Al1 Pd2 Y1 (No. 166) by GGA-PBEsol → formation energy -0.9 eV/atom
Ti2HfC (P63/mmc) by HSE → formation energy -0.5 eV/atom
Ge1 K2 Mg1 Se4 (No. 121) by r2SCAN+D3(BJ) (remark: doubtful: it includes the strain energy of another functional's geometry) → formation energy -1.2 eV/atom
Cd1 Cl6 Na1 Sc1 (No. 143) by BLYP → formation energy -1.7 eV/atom
ordered Al1.5In0.5SiO5 (No. 34) by r2SCAN+rVV10 → formation energy -3.0 eV/atom
Mo2RhC (P63/mmc) by LDA → formation energy -0.1 eV/atom
Ge2 Rh1 Zn3 Zr3 (No. 189) by r²SCAN → formation energy -0.7 eV/atom
Ag2 C1 O3 (No. 11) by SevenNet-0 (machine-learned potential) → formation energy -0.8 eV/atom; vs expt.: formation enthalpy = -505.8 kJ/mol (298 K)
C2 Cr2 Nb1 (No. 166) by r²SCAN → formation energy -0.1 eV/atom
Ni2 Si2 Ta1 (No. 139) by r²SCAN → formation energy -0.5 eV/atom
Al1 As5 Ga4 In1 N1 (No. 8) by rev-vdW-DF2 (remark: doubtful: it includes the strain energy of another functional's geometry) → formation energy -0.3 eV/atom
phase III KNO3 by rMS-RPBEl → formation energy -0.8 eV/atom; vs expt.: KNO3 (Pnma): formation enthalpy = -494.5 kJ/mol (298.15 K, National Bureau of Standards evaluation of thermochemical measurements)